Calculated properties

| crystal | space group | case | functional | result | experiment |
|---|---|---|---|---|---|
| Al1 B2 N3 | Cm | at 3 GPa | rev-vdW-DF2 | volume per atom 8.9 A^3/atom | - |
| Sn4Si3Ge | P3m1 | -0.75% biaxial strain in the (0001) plane | r2SCAN meta-GGA | volume per atom 27.1 A^3/atom | - |
| ordered Cs0.5Rb1.5ZnSn | Pm | - | r2SCAN meta-GGA | E_f -0.24 eV atom⁻¹ | - |
| Au3 Co3 Mn2 | Pmmm | on the lattice of Mn2Pd3Au3 | MACE-MPA-0 (machine-learned potential) | bulk modulus B 74 GPa | - |
| Sc5Hf3O8 | R-3m | - | GGA-PBEsol | theoretical bandgap 0.00 eV | - |
| Mg3Zn4Te7 | Cm | - | HSE06 hybrid DFT | theoretical min. direct gap 2.545 eV; Hill-averaged shear modulus GH 18.49 GPa; VRH-averaged elastic modulus E 48.45 GPa; Poisson's ratio from the Hill-averaged bulk and shear moduli 0.310; polycrystalline longitudinal elastic wave velocity vl 3.783 km s⁻¹; polycrystalline transverse sound velocity 1.984 km s⁻¹ | - |
| Pd2 Sc1 | Fd-3m | - | PBEsol+DMFT | largest screened d-shell local moment in the paramagnetic phase 0.000 μB; maximum short-time (τ = 0) d-shell moment 0.694 μB; QP mass enhancement 1.013 | - |
| La1 Ni1 | Cmcm | +2% biaxial strain in the (001) plane | CHGNet 0.3.0 (machine-learned potential) | E_strained − E_unstrained 1.736 meV/atom; avg. in-plane stress (+ = tension) 0.625 GPa | - |
| C2 Lu1 Ni1 | P4/nmm | - | HSE06 hybrid DFT | theoretical bandgap 0.00 eV | - |
| Ni2 Sn2 V1 Y1 | R3m | - | GGA-PBEsol | volume per atom 18.4 A^3/atom | - |
| Te4 Ti1 W1 | Cmm2 | - | rev-vdW-DF2 | volume per atom 26.3 A^3/atom | - |
| stannite Cu2HgSiTe4 | - | -1% uniaxial strain along [100] | r²SCAN50 | theoretical bandgap 2.99 eV | - |
| Cu3 P1 Te4 | I-42m | - | r2SCAN meta-GGA | E_f -0.04 eV atom⁻¹ | - |
| C8H20AuF6N4P | C2/m | at 2 GPa | HSE06+D3 | theoretical bandgap 4.67 eV | - |
| V2MoCrN4 | P-6m2 | - | SevenNet-l3i5 (machine-learned potential) | E_f -0.79 eV atom⁻¹ | - |
| Al3 Ni1 | Pmmm | +1.6% biaxial strain in the (001) plane | r2SCAN meta-GGA | volume per atom 13.9 A^3/atom | - |
| Cs2 Na1 P1 | P63/mmc | - | BLYP+D3(BJ) | frequency of the lowest Γ-point optical mode (negative values denote imaginary frequencies) 46.04 cm⁻¹ | - |
| Au3 Ca4 Sb1 | I4/mmm | - | DFT-LDA | theoretical bandgap 0.00 eV | - |
| Co3Ni | R-3m | -1.5% biaxial strain in the (0001) plane | GGA-PBEsol | net magnetic moment μ 1.40 μB/atom | - |
| Al8 Cu1 | I4/mmm | -1% biaxial strain in the (001) plane | r2SCAN meta-GGA | volume per atom 15.1 A^3/atom | - |
| hexagonal β-CuCNS | - | -2.4% uniaxial strain along [1-100], other dimensions held | r²SCAN0 | theoretical min. direct gap 4.576 eV | CuCNS (rhombohedral beta-CuCNS, R3m): smallest direct gap 3.84 eV (film, UV-vis absorption) |
| O4 Sc1 Y1 | Cm | - | AM05 | me* 1.59 mₑ | - |
| Mn1 S6 Y2 Zr1 | R3 | - | TM | hole eff. mass (directional harmonic avg.) 1.100 mₑ; largest atomic spin magnetic moment 4.332 μB | - |
| Al5 Ni1 Rh1 Ru3 | P4mm | - | GGA-PBEsol | frequency of the lowest Γ-point optical mode (negative values denote imaginary frequencies) 82.01 cm⁻¹ | - |